K3SbTe4 in R3c; HSE06@PBE; calculated VBM–CBM gap 1.05 eV
GeBiSbSe4 in I-4m2; MACE-MPA-0 (machine-learned potential); ΔHf -0.20 eV/atom
GaSc3O6 in R-3, at 6 GPa; HSE06; calculated VBM–CBM gap 6.12 eV
TiTaNb5N7 in I4mm, P = 8 GPa; PBE; volume strain εV -2.476 %
HgZnSe2 in R3m, +2.4% biaxial strain in the (11-20) plane, other dimensions held; LDA; energy relative to the unstrained structure 11.75 meV per atom; mean in-plane stress (negative in compression) 3.121 GPa
ordered Zr0.5Ti0.5O2 in P21/m; SevenNet-l3i5 (machine-learned potential); volume per atom 11.4 Å3/atom
CoFe in P-6m2, +1% uniaxial strain parallel to [0001]; PET-OMAD-S (machine-learned potential); volume per atom 9.9 Å3/atom; vs lab value: unstrained CoFe (Pm-3m): volume 11.66 Å³/atom (diffraction)
Ba2HfNbO6 in P4/mmm; SevenNet-0 (machine-learned potential); incompressibility 155 GPa
BaCo2Bi2O in P4/mmm, -2.25% (001) biaxial strain; PBE; cell length a 3.748 Å; calculated density 8.549 g/cm^3; mean NN distance 2.513 Å; shortest bond length from Co to its first coordination sphere 1.874 Å; longest Co–X distance (X = first-shell neighbor) 1.874 Å; strain component in the direction normal to (001) 3.180 %
Pt7PdGeSi7 in Pm; r2SCAN; cell length a 5.629 Å; lattice constant b 7.221 Å; lattice constant c 5.994 Å; calculated density 11.87 g/cm^3; mean NN distance 2.425 Å; angle between the a and c axes of the conventional cell 90.15 degrees
KScZr2O6 in Amm2, at 16 GPa; PBEsol; calculated VBM–CBM gap 3.63 eV
ordered Hg0.5Cd0.5Te in Ima2; PBE; ΔHf -0.33 eV/atom
TiNbN2 in P4/mmm; MACE-MPA-0 (machine-learned potential); ΔHf -1.35 eV/atom
VCuO4 in Imma, +3% uniaxial strain parallel to [001]; r2SCAN; cell length a 5.602 Å; lattice constant b 6.128 Å; lattice constant c 7.762 Å; calculated density 4.449 g/cm^3; mean NN distance 1.755 Å; shortest bond length from V to its first coordination sphere 1.671 Å
selenium in P3121, strained +3.6% in shear between [0001] and [11-20]; PBEsol; calculated smallest valence-to-conduction band gap at the same k-point 0.359 eV; vs lab value: unstrained Se (P3221): smallest direct gap 1.95 eV (at an unstated temperature)
MnBi2Te4 in R-3m, -3% uniaxial strain parallel to [11-20]; LDA; net magnetization 0.71 μ_B/atom
HfTi2O6 in C2; MACE-MPA-0 (machine-learned potential); volume per atom 20.6 Å3/atom
Sn2OF2 in C2/m, +1% biaxial strain in the (001) plane; rev-vdW-DF2 (remark: doubtful: the k-points may have missed a band edge, or a crossing of bands); calculated VBM–CBM gap 2.53 eV
BaCaNb2O6 in P4/mmm, +1.5% (110) biaxial strain; PBEsol; strain component in the direction normal to (110) -1.371 %
L12 AuCu3 in Pm-3m; PBEsol; calculated density 12.55 g/cm^3; mean NN distance 2.627 Å; cell length a 3.715 Å; avg. NN distance at the Cu site (12 neighbors) 2.627 Å; vs lab value: a = 3.747 Å (L1_2, ordered)
La2AuGe3Si3 in Amm2, at 1 GPa; PBE; density of states within about 0.2 eV of the Fermi energy 0.270 states/eV per atom
CrCuInAl in P4mm; PBE (remark: not the ground state); calculated VBM–CBM gap 0.00 eV
MoWO5 in Cmcm; PBE (remark: doubtful: it includes the strain energy of another functional's geometry); energy relative to the ordered I4mm structure -4.623 meV per atom
fluorite-type germanium dioxide, P = 6 GPa; rigid-ion Morse (force field); enthalpy with the P6222 phase taken as zero 430.6 meV per atom